{"formula": "atomic Cl adsorbed on amorphous SiO2 with 4.1 F per nm²", "case": "coverage 0.69 per nm²", "xc": "r2SCAN+rVV10", "remark": "not checked against measurements; one small patch, and a learned potential made the glass; the surface is metastable, as it has a lower form", "adsorption energy E_ads (negative = exothermic) [eV]": -0.38, "adsorption energy E_ads, with ½ E(Cl2) as the adsorbate reference [eV]": 0.93}
{"formula": "a-In-Zn-O (cation ratio In:Zn = 2:1)", "case": "O atom (bonded to 2 In and 2 Zn; to 3 In and 2 Zn without the defect; 3.24 Å from the defect) at an O vacancy holding one H (charge -1; as H on metal; the missing O was bonded to 3 In; nearest metals In at 2.0 Å, In at 2.0 Å, In at 2.2 Å, In at 3.3 Å and In at 3.8 Å)", "xc": "r²SCAN", "remark": "not checked against measurements; a learned potential made the glass; the structure isn't a minimum in HSE06; it may ionize in a larger cell; metals trap two of the electrons, and in HSE06 such forms are almost never as stable as charge +1; includes a lasting rearrangement of the glass; without the cell's charged background, about 0.2 eV higher per unit of positive charge; with the core hole its sign may differ", "ΔEB(O 1s, initial state) with respect to the pristine-film O average [eV]": 0.09, "initial-state O 1s core-level binding energy shift relative to the same atom in the defect-free structure [eV]": 0.34}
{"formula": "the gas-phase dissociation SiF3(NHMe)⁻ → SiF3 + NHMe⁻", "xc": "ωB97M-V//ωB97X-D3(BJ)", "remark": "not checked against measurements; the ion is at best metastable; a dipole-bound anion wouldn't show in this basis", "dissociation energy D_0 [eV]": 3.63}
{"formula": "cubic AlTiAu2", "sg": "Fm-3m", "xc": "RPBE", "remark": "not checked against measurements; the lattice has imaginary phonons at 295 K in one or more functionals", "ρ₀ × λ, isotropic constant electron mean free path [×10⁻¹⁶ Ω m²]": 13.2}
{"formula": "interface model of monoclinic HfO2(001) on a-SiO2", "case": "O atom (bonded to 1 H at 0.96 Å and 2 Hf at 2.05 to 2.25 Å; bonded to the added H; 0.3 Å into the monoclinic HfO2 from the interface) at an O vacancy with added 2 H (charge +2; 0.1 Å into the monoclinic HfO2 from the interface) in a stack", "xc": "PBEsol ΔSCF on HSE06 geometries", "remark": "atoms' shifts narrowly missed their lab check; one small model of the interface", "O 1s CLS vs. the average BE in the defect-free m-HfO2 interior [eV]": 2.19, "O 1s initial-state BE shift relative to the average for atoms inside pristine monoclinic HfO2 [eV]": 1.29, "total minus initial-state O 1s binding-energy shift, both referenced to the average inside monoclinic HfO2 without the defect [eV]": 0.90}
{"formula": "the reaction SiI2OC(CH3)(CHC(CH3)(O))* → acac* + SiI2* on Si-terminated MnP-type RhSi(011) (axes b < a < c)", "case": "acac: acetylacetonate", "xc": "RPBE//rev-vdW-DF2", "reaction barrier measured from the adsorbed reactant [eV]": 0.95}
{"formula": "wet-chemical oxidation by aqueous HO2⁻ of the Ge-H bond in Ge(GeH3)(OH)2-H (cluster model for germanium)", "case": "multistep oxidation in 1 M etchant with 3 extra explicit solvent waters", "xc": "ωB97M-V/C-PCM//B3LYP-D4", "remark": "this method missed its lab check; probably too high, as this functional overestimates saddles with a long O-O bond; ωB97M-V's barriers for Ge and SiGe are far above those from measured etch rates", "Gibbs energy of activation at 25 °C taken as the largest increase from the reactants or any preceding minimum [kJ mol⁻¹]": 94.5, "log10 of the pseudo-first-order Eyring rate constant per bond in s⁻¹ at 25 °C and 1 mol/L etchant": -3.8}
{"formula": "w-AlN", "case": "aluminum-site vacancy, charge 0, spin 3/2, about C3v symmetry, nucleus: Al with 4 N at 1.86 to 1.89 Å, 1.86 Å from the atom with the most spin, mean of 6 alike", "xc": "PBEsol on HSE06 geometries", "e²qQ/h of ²⁷Al [MHz]": -2.95, "Voronoi spin population of the atom [electrons]": 0.002}
{"formula": "electron-attachment-induced cleavage of vapor-phase WCl4 into neutral WCl3 and the atomic chlorine anion", "xc": "ωB97M-V//ωB97X-D3(BJ)", "remark": "not checked against measurements", "0 K thermochemical limit for the reaction [eV]": 0.21}
{"formula": "amorphous SiOCN with 11% H (modelled as Si40O40N18C10H14)", "case": "reaction Si-C + H2 → Si-H + H-C of one molecule with one Si-C bond, at one 1.84 Å bond picked as typical, with the attacked Si bonded to 1 O, 2 N and 1 C, and the leaving C to 2 H and 2 Si at angles of 106°, 113° and 114° to the bond", "xc": "r2SCAN on r2SCAN+rVV10 geometries", "remark": "the same calculation in r2SCAN+rVV10 missed its lab check on reaction energies; the glass is a bond-switching model", "ΔrE relative to the infinitely separated molecule and glass, negative if exoergic [eV]": 1.73}
{"formula": "glassy Ga2O3", "case": "O atom (bonded to 3 Ga; 3.23 Å from the defect) at an O vacancy (charge 0; the missing O was bonded to 3 Ga; nearest metals Ga at 1.5 Å, Ga at 1.6 Å, Ga at 2.2 Å, Ga at 3.4 Å and Ga at 3.5 Å)", "xc": "HSE06 on r2SCAN geometries", "remark": "such values missed their lab check; a learned potential made the glass", "nuclear quadrupole coupling constant C_Q of ¹⁷O [MHz]": 5.07}
{"formula": "Si(CH3)2(OH)–OSi(OH)3 + H3PO4 (aqueous Si–O cleavage, low-k organosilicate cluster model)", "case": "with 3 extra water molecules treated explicitly, 1 mol L⁻¹ etchant, direct pathway involving no adduct", "xc": "PBE0-D3(BJ)/SMD//B3LYP-D4", "remark": "this method missed its lab check", "Gibbs free energy of the transition state (Si–O formation, Si–O cleavage and 2 H transfers) relative to the separated reactants at 25 °C [kJ mol⁻¹]": 93.4, "product-complex free energy at 25 °C, referenced to the free reactants [kJ mol⁻¹]": 10.2}
{"formula": "hexagonal Co6HfGe6", "sg": "P6/mmm", "case": "cell and coordinates from the r²SCAN meta-GGA", "xc": "LAK + Boltzmann transport with a constant relaxation time", "remark": "the same calculation in r2SCAN missed its lab check on Hall coefficients for a constant mean free path; so anisotropic that a polycrystal's value can lie far from the mean", "ordinary Hall effect (OHE) coefficient in a weak a-axis magnetic field at 295 K (negative for electrons) [×10⁻¹⁰ m³/C]": 2.18, "ordinary Hall coefficient R0 in the low-field limit (T = 295 K, H ∥ c, negative for electrons) [×10⁻¹⁰ m³/C]": 5.46, "ordinary Hall effect (OHE) coefficient averaged over orientations at 295 K (weak field, negative for electrons) [×10⁻¹⁰ m³/C]": 3.27}
{"formula": "Cu (111), bare", "case": "reaction [C4H9O3P]H* + HfCp(NMe2)3 → [C4H9O3P]Hf(C5H5)(NMe2)2* + HNMe2 (HfCp(NMe2)3 = (cyclopentadienyl)tris(dimethylamido)hafnium) at a full inhibitor layer of butylphosphonic acid (bound by BuPO3H2 → PC4H10O3* + ½ H2; 5.4 per nm²), less one molecule per cell,, surface cell area 1.48 nm²", "xc": "rev-vdW-DF2//r2SCAN+rVV10", "remark": "not checked against measurements; the reference layer relaxed to a lower form; the separated products may be too high", "reaction energy from the separated reactants to the separated products [eV]": 1.32}
{"formula": "ZrO2 in the polar orthorhombic (Pca2₁) phase with anion-site N (3.12%) and compensating vacancies on 1.56% of the O sites", "case": "(001) film, biaxial misfit strain 0%, Zr32O61N2 computational cell", "xc": "GGA-PBEsol", "remark": "not checked against measurements", "unit-cell parameter a [Å]": 5.252, "cell length b [Å]": 5.054, "unit-cell edge c [Å]": 5.089}
{"formula": "the reaction WOCl4* + SiI3* → WOCl3* + SiClI3* on Si-terminated tetragonal WSi2(112)", "xc": "harmonic transition-state theory on RPBE//rev-vdW-DF2", "remark": "the surface itself rearranges; an adsorbate has partly split; close to its periodic image, so may depend on the cell's size; the barrier may be far too high, as the path may not begin at the reactant's lowest pose; only an estimate, as no saddle converged; further bonds break past the saddle", "log10(k_rev/s⁻¹) at 300 °C, per site at unit coverages": 7.1}
{"formula": "MnP-type PtSi", "xc": "optB88-vdW//rev-vdW-DF2", "E_form [eV per atom]": -0.58, "experimental value": "formation enthalpy -0.62 eV/atom (298.15 K)"}
{"formula": "gaseous GaH3(thf)", "case": "name: trihydrido(tetrahydrofuran)gallium", "xc": "r2SCAN-D4//ωB97X-D3(BJ)", "remark": "not checked against measurements", "vertical ionization energy [eV]": 9.49, "adiabatic ionization potential [eV]": 8.45}
{"formula": "melt-quenched amorphous InGaZnO4 (quench rate 270 K/ps)", "case": "In atom (bonded to 4 O and 1 H; to 5 O without the defect; 1.94 Å from the defect) at an O vacancy holding one H (charge +1; as H on metal; the missing O was bonded to 2 In and 1 Ga; nearest metals Ga at 1.5 Å, In at 2.2 Å, In at 2.7 Å, Ga at 3.5 Å and Ga at 3.6 Å)", "xc": "HSE06 on r2SCAN geometries", "remark": "such values missed their lab check, which had only other elements; a learned potential made the glass", "quadrupole coupling constant C_Q of ¹¹⁵In [MHz]": -129}
{"formula": "perovskite SrHfO3 with 2 substitutional Nb_Hf and 1 V_Sr in 8 formula units", "case": "relaxed to zero stress, lowest-energy configuration sampled, SG P1", "xc": "r2SCAN+rVV10", "remark": "not checked against measurements", "fraction of O character at the top of the valence band": 0.96, "Nb contribution to the conduction band minimum": 0.59, "Hf contribution to the conduction band minimum": 0.25, "O contribution to the conduction band minimum": 0.11, "Sr contribution to the conduction band minimum": 0.05}
{"formula": "amorphous Si3N4 film surface with NH2 and NH site densities of 4.3 and 4.3 nm⁻², respectively", "case": "MoO2Cl2 adsorbed on a full inhibitor layer of pinacolborane (bound by HBpin + H* → BC6H12O2* + H2; 1.7 per nm²), less one molecule per cell,, 10 Pa gas pressure, 1.16 nm² cell", "xc": "transition-state theory on HSE06-D3(BJ)//r2SCAN+rVV10", "remark": "not checked against measurements; one patch of a glass that a learned potential made; the slab has a lower form; with estimated vibrations", "common logarithm of the fraction of sites occupied by the intact molecule at equilibrium at 400 °C, disregarding reactions": -0.5}
{"formula": "B_Ni in NiSi(010) (Ni/Si-terminated, site depth 5.0 Å)", "case": "lattice constants ordered b < a < c", "xc": "BEEF-vdW on rescaled rev-vdW-DF2 geometries", "remark": "the same calculation in rev-vdW-DF2 missed its lab check on pure metals", "E_sub (B from BH3(g) − 3/2 H2(g), Ni to FM bulk Ni) [eV]": 1.95}
{"formula": "a-Al2O3 slab with 7.2 surface OH per nm²", "case": "reaction CF3C2H4SH → C3H4F3S* + H* (by S-H scission), surface cell area 1.11 nm²", "xc": "ωB97M-V//r2SCAN+rVV10", "remark": "not checked against measurements; one patch of a glass that a learned potential made; the slab has a lower form", "ΔE_rxn (separated reactants → adsorbed products) [eV]": -0.64}
{"formula": "the reaction Al(CH3CH(CH2)CH3)2(acac)* → Al(CH3CH(CH2)CH3)2* + acac* on Al-terminated θ-CuAl2(001)", "case": "acac: acetylacetonate", "xc": "harmonic transition-state theory on RPBE//rev-vdW-DF2", "remark": "the surface itself rearranges; DFT didn't follow the whole path", "log10(k_rev/s⁻¹) at 300 °C, per site at unit coverages": 2.2}